Computed values

With Boltzmann equation in r²SCAN, we obtain for monoclinic MgWO₄ an off-diagonal share of the lattice thermal conductivity at 300 K from r2SCAN Boltzmann transport of 4.55 %, a ratio of maximum to minimum directional lattice thermal conductivity at 300 K from the Boltzmann transport equation with the r2SCAN functional of 1.95, a minimum over directions of the r2SCAN lattice thermal conductivity (LTC) at 300 K of 5.27 W m-1 K-1, a mean relative spectral width of the phonon modes at 300 K from Boltzmann transport theory at the r²SCAN level of 1.60 % and an orientation-averaged phonon thermal conductivity at 300 K from r²SCAN Boltzmann transport calculations of 7.44 W m-1 K-1.

With Boltzmann equation in r²SCAN, we obtain for Cd₄ZnS₅ in #160 an off-diagonal share of the lattice thermal conductivity at 300 K from r2SCAN Boltzmann transport of 1.53 %, a ratio of the largest to the smallest principal lattice thermal conductivity at 300 K calculated with r2SCAN of 1.15, a minimum over directions of the r2SCAN lattice thermal conductivity (LTC) at 300 K of 6.90 W m-1 K-1, a mean phonon Γ/ω (r2SCAN, 300 K) of 1.5 % and an orientation-averaged phonon thermal conductivity at 300 K from r²SCAN Boltzmann transport calculations of 7.59 W m-1 K-1.

With Boltzmann equation in r²SCAN, we obtain for Pb₂O₃ in #14 an off-diagonal share of the lattice thermal conductivity at 300 K from r2SCAN Boltzmann transport of 19.19 %, a ratio of the largest to the smallest principal lattice thermal conductivity at 300 K calculated with r2SCAN of 1.22, a minimum over directions of the r2SCAN lattice thermal conductivity (LTC) at 300 K of 1.75 W m-1 K-1, a mean phonon Γ/ω (r2SCAN, 300 K) of 3.6 % and an orientation-averaged phonon thermal conductivity at 300 K from r²SCAN Boltzmann transport calculations of 1.99 W m-1 K-1.

Calculations on In₃GaO₆ in #148 with Boltzmann equation in r²SCAN yield an off-diagonal share of the lattice thermal conductivity at 300 K from r2SCAN Boltzmann transport of 5.26 %, a ratio of maximum to minimum directional lattice thermal conductivity at 300 K from the Boltzmann transport equation with the r2SCAN functional of 1.19, a κ_lat along the lowest-conductivity axis (T = 300 K, BTE, r²SCAN) of 10.47 W m-1 K-1, a mean relative spectral width of the phonon modes at 300 K from Boltzmann transport theory at the r²SCAN level of 1.96 % and an orientation-averaged phonon thermal conductivity at 300 K from r²SCAN Boltzmann transport calculations of 11.79 W m-1 K-1.

With Boltzmann equation in r²SCAN, we obtain for KMgBi in #129 an off-diagonal share of the lattice thermal conductivity at 300 K from r2SCAN Boltzmann transport of 1.57 %, a ratio of maximum to minimum directional lattice thermal conductivity at 300 K from the Boltzmann transport equation with the r2SCAN functional of 3.64, a κ_lat along the lowest-conductivity axis (T = 300 K, BTE, r²SCAN) of 1.01 W m-1 K-1, a mean phonon Γ/ω (r2SCAN, 300 K) of 1.6 % and an orientation-averaged phonon thermal conductivity at 300 K from r²SCAN Boltzmann transport calculations of 2.80 W m-1 K-1. As measured, it has a thermal conductivity of 3.4 W/(m K) (single crystal, in the basal plane, 300 K, steady-state heater and sink).

With Boltzmann equation in r²SCAN, we obtain for Zr₂N₂Po in #194 an off-diagonal share of the lattice thermal conductivity at 300 K from r2SCAN Boltzmann transport of 0.61 % and a mean phonon Γ/ω (r2SCAN, 300 K) of 1.2 %.

Calculations on CdIn₄P₄S in #160 with Boltzmann equation in r²SCAN yield an off-diagonal share of the lattice thermal conductivity at 300 K from r2SCAN Boltzmann transport of 0.41 %, a ratio of maximum to minimum directional lattice thermal conductivity at 300 K from the Boltzmann transport equation with the r2SCAN functional of 1.32, a κ_lat along the lowest-conductivity axis (T = 300 K, BTE, r²SCAN) of 17.17 W m-1 K-1, a mean relative spectral width of the phonon modes at 300 K from Boltzmann transport theory at the r²SCAN level of 0.48 % and a κl,avg at T = 300 K (r²SCAN) of 20.8 W m-1 K-1.

With Boltzmann equation in r²SCAN+rVV10, we obtain for VS₃ in #11 an off-diagonal share of the lattice thermal conductivity at 300 K from r2SCAN Boltzmann transport of 1.80 % and a mean relative spectral width of the phonon modes at 300 K from Boltzmann transport theory at the r²SCAN level of 2.03 %.

With Boltzmann equation in r²SCAN, we obtain for AlGeP in #156 an off-diagonal share of the lattice thermal conductivity at 300 K from r2SCAN Boltzmann transport of 0.00 %, a ratio of maximum to minimum directional lattice thermal conductivity at 300 K from the Boltzmann transport equation with the r2SCAN functional of 1.79, a κ_lat along the lowest-conductivity axis (T = 300 K, BTE, r²SCAN) of 30.69 W m-1 K-1, a mean relative spectral width of the phonon modes at 300 K from Boltzmann transport theory at the r²SCAN level of 0.30 %, an orientation-averaged phonon thermal conductivity at 300 K from r²SCAN Boltzmann transport calculations of 46.79 W m-1 K-1 and an average lattice thermal conductivity at 300 K for a grain size of 20 nm (r2SCAN) of 8 W m-1 K-1.

With Boltzmann equation in r²SCAN, we obtain for Al₆IrO₁₂ in #148 an off-diagonal share of the lattice thermal conductivity at 300 K from r2SCAN Boltzmann transport of 9.80 % and a mean phonon Γ/ω (r2SCAN, 300 K) of 1.8 %.

Calculations on SrGeTeO6 in P312 with Boltzmann equation in r²SCAN yield an off-diagonal share of the lattice thermal conductivity at 300 K from r2SCAN Boltzmann transport of 2.01 %, a ratio of maximum to minimum directional lattice thermal conductivity at 300 K from the Boltzmann transport equation with the r2SCAN functional of 2.17, a κ_lat along the lowest-conductivity axis (T = 300 K, BTE, r²SCAN) of 5.71 W m-1 K-1, a mean relative spectral width of the phonon modes at 300 K from Boltzmann transport theory at the r²SCAN level of 1.07 %, an orientation-averaged phonon thermal conductivity at 300 K from r²SCAN Boltzmann transport calculations of 10.15 W m-1 K-1 and an average lattice thermal conductivity at 300 K for a grain size of 20 nm (r2SCAN) of 4.08 W m-1 K-1.

With Boltzmann equation in r²SCAN, we obtain for AgZn₂GaSe₄ in #121 an off-diagonal share of the lattice thermal conductivity at 300 K from r2SCAN Boltzmann transport of 4.00 %, a ratio of maximum to minimum directional lattice thermal conductivity at 300 K from the Boltzmann transport equation with the r2SCAN functional of 1.03, a κ_lat along the lowest-conductivity axis (T = 300 K, BTE, r²SCAN) of 3.05 W m-1 K-1, a mean relative spectral width of the phonon modes at 300 K from Boltzmann transport theory at the r²SCAN level of 2.10 % and a κl,avg at T = 300 K (r²SCAN) of 3.1 W m-1 K-1.

With Boltzmann equation in r²SCAN, we obtain for cubic pyrochlore Y₂Ge₂O₇ an off-diagonal share of the lattice thermal conductivity at 300 K from r2SCAN Boltzmann transport of 7.67 %, a ratio of maximum to minimum directional lattice thermal conductivity at 300 K from the Boltzmann transport equation with the r2SCAN functional of 1.00, a κ_lat along the lowest-conductivity axis (T = 300 K, BTE, r²SCAN) of 7.61 W m-1 K-1, a mean relative spectral width of the phonon modes at 300 K from Boltzmann transport theory at the r²SCAN level of 2.30 % and a κl,avg at T = 300 K (r²SCAN) of 7.61 W m-1 K-1.

With Boltzmann equation in r²SCAN, we obtain for Hf(CN₂)₂ in #60 an off-diagonal share of the lattice thermal conductivity at 300 K from r2SCAN Boltzmann transport of 18.79 %, a ratio of maximum to minimum directional lattice thermal conductivity at 300 K from the Boltzmann transport equation with the r2SCAN functional of 1.96, a κ_lat along the lowest-conductivity axis (T = 300 K, BTE, r²SCAN) of 1.41 W m-1 K-1, a mean relative spectral width of the phonon modes at 300 K from Boltzmann transport theory at the r²SCAN level of 3.69 % and a κl,avg at T = 300 K (r²SCAN) of 1.9 W m-1 K-1.

With Boltzmann equation in r²SCAN, we obtain for CdGeO₃ in #15 an off-diagonal share of the lattice thermal conductivity at 300 K from r2SCAN Boltzmann transport of 9.51 %, a ratio of maximum to minimum directional lattice thermal conductivity at 300 K from the Boltzmann transport equation with the r2SCAN functional of 1.52, a κ_lat along the lowest-conductivity axis (T = 300 K, BTE, r²SCAN) of 3.03 W m-1 K-1, a mean relative spectral width of the phonon modes at 300 K from Boltzmann transport theory at the r²SCAN level of 2.28 % and a κl,avg at T = 300 K (r²SCAN) of 3.61 W m-1 K-1.

With Boltzmann equation in r²SCAN, we obtain for CaSeO₃ in #148 an off-diagonal share of the lattice thermal conductivity at 300 K from r2SCAN Boltzmann transport of 26.48 %, a ratio of maximum to minimum directional lattice thermal conductivity at 300 K from the Boltzmann transport equation with the r2SCAN functional of 1.17, a κ_lat along the lowest-conductivity axis (T = 300 K, BTE, r²SCAN) of 1.83 W m-1 K-1, a mean relative spectral width of the phonon modes at 300 K from Boltzmann transport theory at the r²SCAN level of 3.51 % and a κl,avg at T = 300 K (r²SCAN) of 1.93 W m-1 K-1.

With Boltzmann equation in r²SCAN+rVV10, we obtain for Cd₄Te₃Se in #25 an off-diagonal share of the lattice thermal conductivity at 300 K from r2SCAN Boltzmann transport of 2.97 %, a maximum-to-minimum directional phonon thermal conductivity ratio at 300 K from vdW-corrected r²SCAN of 1.1, a smallest principal value of the lattice thermal conductivity tensor at 300 K from r²SCAN with van der Waals interactions of 3.54 W m-1 K-1, a mean relative phonon linewidth at 300 K (dispersion-corrected r2SCAN) of 3.1 % and an orientation-averaged phonon thermal conductivity at 300 K from r²SCAN Boltzmann transport calculations of 3.74 W m-1 K-1.

With Boltzmann equation in r²SCAN+rVV10, we obtain for Mg₂In₂S₅ in #164 an off-diagonal share of the lattice thermal conductivity at 300 K from r2SCAN Boltzmann transport of 3.07 %, a ratio of maximum to minimum directional lattice thermal conductivity at 300 K from the Boltzmann transport equation with the r2SCAN functional of 5.91, a κ_lat along the lowest-conductivity axis (T = 300 K, BTE, r²SCAN) of 1.34 W m-1 K-1, a mean relative spectral width of the phonon modes at 300 K from Boltzmann transport theory at the r²SCAN level of 2.45 % and a mean phonon thermal conductivity κph at 300 K from r2SCAN (van der Waals interactions included for layered and chain compounds) of 5.72 W m-1 K-1.

Calculations on PbSnO₃ in #148 with Boltzmann equation in r²SCAN+rVV10 yield an off-diagonal share of the lattice thermal conductivity at 300 K from r2SCAN Boltzmann transport of 2.29 %, a ratio of maximum to minimum directional lattice thermal conductivity at 300 K from the Boltzmann transport equation with the r2SCAN functional of 5.95, a κ_lat along the lowest-conductivity axis (T = 300 K, BTE, r²SCAN) of 1.99 W m-1 K-1, a mean relative spectral width of the phonon modes at 300 K from Boltzmann transport theory at the r²SCAN level of 1.31 % and an orientation-averaged phonon thermal conductivity at 300 K from r²SCAN Boltzmann transport calculations of 8.56 W m-1 K-1.

Calculations on Sc2SiO5 in P21/c with Boltzmann equation in r²SCAN yield an off-diagonal share of the lattice thermal conductivity at 300 K from r2SCAN Boltzmann transport of 14.61 %, a ratio of maximum to minimum directional lattice thermal conductivity at 300 K from the Boltzmann transport equation with the r2SCAN functional of 1.73, a κ_lat along the lowest-conductivity axis (T = 300 K, BTE, r²SCAN) of 4.21 W m-1 K-1, a mean relative spectral width of the phonon modes at 300 K from Boltzmann transport theory at the r²SCAN level of 2.25 % and a κl,avg at T = 300 K (r²SCAN) of 5.51 W m-1 K-1. Experimentally, Sc2SiO5 (monoclinic C2/c) has a thermal conductivity of 7.5 W/(m K) (single crystal, 303 K, undoped).

With Boltzmann equation in r²SCAN, we obtain for Ba₃MoN₄ in #61 an off-diagonal share of the lattice thermal conductivity at 300 K from r2SCAN Boltzmann transport of 23.65 % and a mean relative spectral width of the phonon modes at 300 K from Boltzmann transport theory at the r²SCAN level of 2.84 %.

With Boltzmann equation in r²SCAN, we obtain for ZnInPS in #160 an off-diagonal share of the lattice thermal conductivity at 300 K from r2SCAN Boltzmann transport of 0.55 %, a ratio of maximum to minimum directional lattice thermal conductivity at 300 K from the Boltzmann transport equation with the r2SCAN functional of 1.22, a κ_lat along the lowest-conductivity axis (T = 300 K, BTE, r²SCAN) of 12.29 W m-1 K-1, a mean relative spectral width of the phonon modes at 300 K from Boltzmann transport theory at the r²SCAN level of 2.02 % and an orientation-averaged phonon thermal conductivity at 300 K from r²SCAN Boltzmann transport calculations of 13.21 W m-1 K-1.

Calculations on Al₂SiTe in #122 with Boltzmann equation in r²SCAN yield an off-diagonal share of the lattice thermal conductivity at 300 K from r2SCAN Boltzmann transport of 0.67 %, a ratio of maximum to minimum directional lattice thermal conductivity at 300 K from the Boltzmann transport equation with the r2SCAN functional of 1.09, a κ_lat along the lowest-conductivity axis (T = 300 K, BTE, r²SCAN) of 14.72 W m-1 K-1, a mean relative spectral width of the phonon modes at 300 K from Boltzmann transport theory at the r²SCAN level of 0.67 % and an orientation-averaged phonon thermal conductivity at 300 K from r²SCAN Boltzmann transport calculations of 15.63 W m-1 K-1.

Calculations on Cd₂Si₂AsP₃ in #5 with Boltzmann equation in r²SCAN yield an off-diagonal share of the lattice thermal conductivity at 300 K from r2SCAN Boltzmann transport of 0.73 %, a ratio of maximum to minimum directional lattice thermal conductivity at 300 K from the Boltzmann transport equation with the r2SCAN functional of 1.08, a κ_lat along the lowest-conductivity axis (T = 300 K, BTE, r²SCAN) of 9.74 W m-1 K-1, a mean relative spectral width of the phonon modes at 300 K from Boltzmann transport theory at the r²SCAN level of 0.94 % and a κl,avg at T = 300 K (r²SCAN) of 10.1 W m-1 K-1.